Calculated properties

compound  space group  system  method  remark  result  lab value
MgSrAsH  P3m1  -  revTPSS  -  ΔEf -0.9 eV/atom  -
Ba3O2Se  P-3m1  lattice parameters set to Ba3O2S values  DFT-HSE06  -  mean distance to the closest neighbouring atom 2.853 Å; average nearest-neighbor distance at the 6-coordinate Se site 3.150 Å  -
Al4Ni  R-3m  -  DFT-PBEsol  -  room-temperature resistivity 6 μΩ·cm  -
BaAuCdGe2  I-4m2  -  HSE03  -  density of states within about 0.2 eV of the Fermi energy 0.245 states/eV per atom  -
SC16 gallium arsenide  Pa-3  uniaxial strain ε = +2% along [001]  DFT-r2SCAN  without LO-TO splitting  maximum zone-center phonon frequency (no LO-TO splitting) 252 cm⁻¹  unstrained GaAs (F-43m): highest zone-centre phonon 267.5 cm⁻¹ (zone-centre TO phonon)
Hf2TiS3Se3  P3m1  -  optB88-vdW  -  ΔEf -1.6 eV/atom  -
AgCu  R-3m  -  DFT-PBEsol  -  room-temperature resistivity 3 μΩ·cm  -
Al6CuPt  P4/mmm  -  DFT-PBEsol  -  lowest q = 0 optical phonon frequency ν_opt (minus sign if imaginary) 65.70 cm⁻¹  -